Calculated properties

2H-MoSe2, temperature: 300 | Boltzmann equation in r²SCAN+rVV10 | isotropic average of the lattice thermal conductivity tensor at 300 K (Boltzmann transport, r2SCAN meta-GGA): 33.78 W/m-K | vdW-corrected r2SCAN phonon thermal conductivity κ_ph in the direction of poorest heat conduction at 300 K: 3.12 W/m-K | ratio of the largest to the smallest principal lattice thermal conductivity at 300 K in r2SCAN with van der Waals interactions: 15.73 | mean fractional phonon linewidth ⟨Γ/ω⟩ at T = 300 K from vdW-corrected r²SCAN: 0.3 % | wave-like tunneling fraction of the lattice thermal conductivity at 300 K from the Boltzmann transport equation with r2SCAN: 0.07 % [experimental value: thermal conductivity 30 W/(m K) (in the basal plane, 295 K, frequency-domain magneto-optical Kerr effect)]
ordered Mg0.25Zn0.75O (Pmn21), temperature: 300, grain: 20 | Boltzmann equation in r²SCAN | isotropic average of the lattice thermal conductivity tensor at 300 K (Boltzmann transport, r2SCAN meta-GGA): 27.21 W/m-K | smallest eigenvalue of the κ_L tensor at 300 K (r2SCAN-BTE): 25.33 W/m-K | ratio of maximum to minimum directional lattice thermal conductivity at 300 K from the Boltzmann transport equation with the r2SCAN functional: 1.20 | r2SCAN Boltzmann-equation mean phonon linewidth relative to frequency at 300 K: 1.02 % | wave-like tunneling fraction of the lattice thermal conductivity at 300 K from the Boltzmann transport equation with r2SCAN: 1.01 % | direction-averaged κ_L (r2SCAN, 300 K, 20 nm grains): 5.88 W/m-K
chalcopyrite CuAlSe2, temperature: 300 | Boltzmann equation in r²SCAN | isotropic average of the lattice thermal conductivity tensor at 300 K (Boltzmann transport, r2SCAN meta-GGA): 5.73 W/m-K | minimum over directions of the r2SCAN lattice thermal conductivity (LTC) at 300 K: 5.54 W/m-K | ratio of maximum to minimum directional lattice thermal conductivity at 300 K from the Boltzmann transport equation with the r2SCAN functional: 1.10 | r2SCAN Boltzmann-equation mean phonon linewidth relative to frequency at 300 K: 1.75 % | wave-like tunneling fraction of the lattice thermal conductivity at 300 K from the Boltzmann transport equation with r2SCAN: 1.96 %
wurtzite CdS, temperature: 300 | Boltzmann equation in r²SCAN+rVV10 | isotropic average of the lattice thermal conductivity tensor at 300 K (Boltzmann transport, r2SCAN meta-GGA): 10.34 W/m-K | smallest eigenvalue of the κ_L tensor at 300 K (r2SCAN-BTE): 10.12 W/m-K | ratio of maximum to minimum directional lattice thermal conductivity at 300 K from the Boltzmann transport equation with the r2SCAN functional: 1.06 | r2SCAN Boltzmann-equation mean phonon linewidth relative to frequency at 300 K: 0.90 % | wave-like tunneling fraction of the lattice thermal conductivity at 300 K from the Boltzmann transport equation with r2SCAN: 0.44 % [experimental value: thermal conductivity 0.16 W/(cm K) (283 K)]
α-Sb2Te3, temperature: 300 | Boltzmann equation in r²SCAN+D4 | isotropic average of the lattice thermal conductivity tensor at 300 K (Boltzmann transport, r2SCAN meta-GGA): 1.49 W/m-K | vdW-corrected r2SCAN phonon thermal conductivity κ_ph in the direction of poorest heat conduction at 300 K: 0.612 W/m-K | ratio of maximum to minimum directional lattice thermal conductivity at 300 K from the Boltzmann transport equation with the r2SCAN functional: 3.16 | mean fractional phonon linewidth ⟨Γ/ω⟩ at T = 300 K from vdW-corrected r²SCAN: 3.6 % | wave-like tunneling fraction of the lattice thermal conductivity at 300 K from the Boltzmann transport equation with r2SCAN: 10.82 % [experimental value: thermal conductivity 2.4 W/(m K) (tetradymite, 300 K)]
Mn3FeS6 (P1), temperature: 300 | Boltzmann equation in r²SCAN (remark: without scattering by spins) | isotropic average of the lattice thermal conductivity tensor at 300 K (Boltzmann transport, r2SCAN meta-GGA): 1.97 W/m-K | smallest eigenvalue of the κ_L tensor at 300 K (r2SCAN-BTE): 1.59 W/m-K | ratio of maximum to minimum directional lattice thermal conductivity at 300 K from the Boltzmann transport equation with the r2SCAN functional: 1.47
Al2WO6 (P42/mnm), temperature: 300 | Boltzmann equation in r²SCAN | isotropic average of the lattice thermal conductivity tensor at 300 K (Boltzmann transport, r2SCAN meta-GGA): 13.84 W/m-K | smallest eigenvalue of the κ_L tensor at 300 K (r2SCAN-BTE): 12.35 W/m-K | ratio of maximum to minimum directional lattice thermal conductivity at 300 K from the Boltzmann transport equation with the r2SCAN functional: 1.18 | mean fractional phonon linewidth ⟨Γ/ω⟩ at T = 300 K from r²SCAN: 1.5 % | wave-like tunneling fraction of the lattice thermal conductivity at 300 K from the Boltzmann transport equation with r2SCAN: 4.24 %
Hg2BeTe3 (Cc), temperature: 300 | Boltzmann equation in r²SCAN | isotropic average of the lattice thermal conductivity tensor at 300 K (Boltzmann transport, r2SCAN meta-GGA): 0.72 W/m-K | minimum over directions of the r2SCAN lattice thermal conductivity (LTC) at 300 K: 0.67 W/m-K | κ_L,max/κ_L,min (r2SCAN, 300 K): 1.17 | mean fractional phonon linewidth ⟨Γ/ω⟩ at T = 300 K from r²SCAN: 4.9 % | wave-like tunneling fraction of the lattice thermal conductivity at 300 K from the Boltzmann transport equation with r2SCAN: 13.02 %
Sr2SiS4 (P21), temperature: 300 | Boltzmann equation in r²SCAN+rVV10 | isotropic average of the lattice thermal conductivity tensor at 300 K (Boltzmann transport, r2SCAN meta-GGA): 0.66 W/m-K | smallest eigenvalue of the κ_L tensor at 300 K (r2SCAN-BTE): 0.52 W/m-K | ratio of maximum to minimum directional lattice thermal conductivity at 300 K from the Boltzmann transport equation with the r2SCAN functional: 1.50 | r2SCAN Boltzmann-equation mean phonon linewidth relative to frequency at 300 K: 6.95 % | wave-like tunneling fraction of the lattice thermal conductivity at 300 K from the Boltzmann transport equation with r2SCAN: 32.04 %
ZnAl2GeN4 (Pmn21), temperature: 300 | Boltzmann equation in r²SCAN | isotropic average of the lattice thermal conductivity tensor at 300 K (Boltzmann transport, r2SCAN meta-GGA): 73.45 W/m-K | minimum over directions of the r2SCAN lattice thermal conductivity (LTC) at 300 K: 65.0 W/m-K | ratio of maximum to minimum directional lattice thermal conductivity at 300 K from the Boltzmann transport equation with the r2SCAN functional: 1.21 | r2SCAN Boltzmann-equation mean phonon linewidth relative to frequency at 300 K: 0.40 % | wave-like tunneling fraction of the lattice thermal conductivity at 300 K from the Boltzmann transport equation with r2SCAN: 0.00 %
ordered Mg0.25Cd0.25Zn0.5Te (I-4), temperature: 300 | Boltzmann equation in r²SCAN+rVV10 | isotropic average of the lattice thermal conductivity tensor at 300 K (Boltzmann transport, r2SCAN meta-GGA): 6.75 W/m-K | smallest eigenvalue of the κ_L tensor at 300 K (r2SCAN-BTE): 6.56 W/m-K | ratio of maximum to minimum directional lattice thermal conductivity at 300 K from the Boltzmann transport equation with the r2SCAN functional: 1.04 | r2SCAN Boltzmann-equation mean phonon linewidth relative to frequency at 300 K: 1.18 % | wave-like tunneling fraction of the lattice thermal conductivity at 300 K from the Boltzmann transport equation with r2SCAN: 1.11 %
CaSc2Te4 (C2/m), temperature: 300 | Boltzmann equation in r²SCAN+rVV10 | isotropic average of the lattice thermal conductivity tensor at 300 K (Boltzmann transport, r2SCAN meta-GGA): 3.69 W/m-K | smallest eigenvalue of the κ_L tensor at 300 K (r2SCAN-BTE): 2.25 W/m-K | ratio of maximum to minimum directional lattice thermal conductivity at 300 K from the Boltzmann transport equation with the r2SCAN functional: 2.24 | r2SCAN Boltzmann-equation mean phonon linewidth relative to frequency at 300 K: 1.72 % | wave-like tunneling fraction of the lattice thermal conductivity at 300 K from the Boltzmann transport equation with r2SCAN: 3.09 %